PET-OMat-S (machine-learned potential) predicts that MoAlB4 (Immm) has a lowest Γ-point phonon frequency excluding acoustic modes (imaginary reported as negative) of 168.2 cm⁻¹.

r2SCAN+D4 gives cadmium selenide (CdSe) (R3m) (lattice fixed to that of CdS) a direction-averaged optical dielectric constant of 6.316 and a directionally averaged long-wavelength refractive index of 2.513. Measurements on unstrained CdSe (P63mc) find an electronic permittivity of 6.2 and a refractive index of 2.42 (beyond 8 um).

PET-OMat-S (machine-learned potential) gives MgZn<sub>4</sub>SSe<sub>4</sub> (R3m) a bulk elastic modulus of 55 GPa.

r2SCAN-L predicts that NaBiSe<sub>2</sub> (R3m) has a directional harmonic mean hole mass ⟨1/m<sub>h</sub>*⟩⁻¹ of 0.819 m₀.

PET-MAD-S 1.6 (machine-learned potential) gives Hf<sub>4</sub>RhZn (P4/mmm) a lowest Γ-point phonon frequency excluding acoustic modes (imaginary reported as negative) of 60.66 cm⁻¹.

SevenNet-0 (machine-learned potential) gives Be<sub>2</sub>Zn<sub>2</sub>TeS<sub>3</sub> (Cm) a formation energy per atom of -0.74 eV per atom.

LAK predicts that Li<sub>2</sub>MgCdSb<sub>2</sub> (P-4m2) has a cell volume per atom of 25.8 A^3/atom.

CHGNet 0.3.0 (machine-learned potential) gives A15 V<sub>3</sub>Sn (Pm-3n) (+1% biaxial strain in (001), no Poisson relaxation) a lowest Γ-point phonon frequency excluding acoustic modes (imaginary reported as negative) of 72.84 cm⁻¹.

rVV10 predicts that lithium fluorosulfonate (LiSO<sub>3</sub>F) (C2/m) has a formation energy per atom of -1.86 eV per atom.

AM05 gives cadmium orthogermanate (Cd<sub>2</sub>GeO<sub>4</sub>) (I-42m) a Debye temperature from elastic constants of 217.9 K.

HSE06 predicts that CaCd2ZnS4 (R3m) (on the lattice of CaCd2ZnSe4) has a lowest Γ-point phonon frequency excluding acoustic modes (imaginary reported as negative) of 36.78 cm⁻¹.

TM predicts that SrSn<sub>2</sub>S<sub>3</sub> (P-3m1) has a cell volume per atom of 25.4 A^3/atom.

HSE06 gives MgZn<sub>2</sub>O<sub>3</sub> (I-4m2) (+2% equibiaxial strain in (001)) a computed E<sub>g</sub> of 3.13 eV. As measured, MgZn2O3 (alloy, P63mc) has a band gap of 3.99 eV (film, optical transmission).

GGA-PBEsol gives AgLaSn (I4/mmm) a phonon resistivity ρ<sub>ph</sub> perpendicular to c at T = 300 K of 123.7 μΩ-cm, a phonon-limited resistivity along the c axis at 300 K of 88.62 μΩ-cm, an electron-phonon coupling strength λ of 0.659 and an electron mean free path λ (300 K) of 1.900 nm.

PET-OMat-S (machine-learned potential) predicts that MgNi<sub>3</sub>Ag<sub>2</sub> (P-3m1) has a cell volume per atom of 14.0 A^3/atom.

GGA-PBEsol gives half-Heusler HfPtGe a lowest Γ-point phonon frequency excluding acoustic modes (imaginary reported as negative) of 173.0 cm⁻¹, a direction-averaged optical dielectric constant of 16.85, a Tr(κ<sub>L</sub>)/3 at 300 K of 18.60 W/m·K, a direction-averaged lattice contribution to the thermal conductivity at 300 K with every element isotopically pure of 19.15 W/m·K, a directionally averaged long-wavelength refractive index of 4.105 and a double refraction (n<sub>e</sub> − n<sub>o</sub>) of 0.000.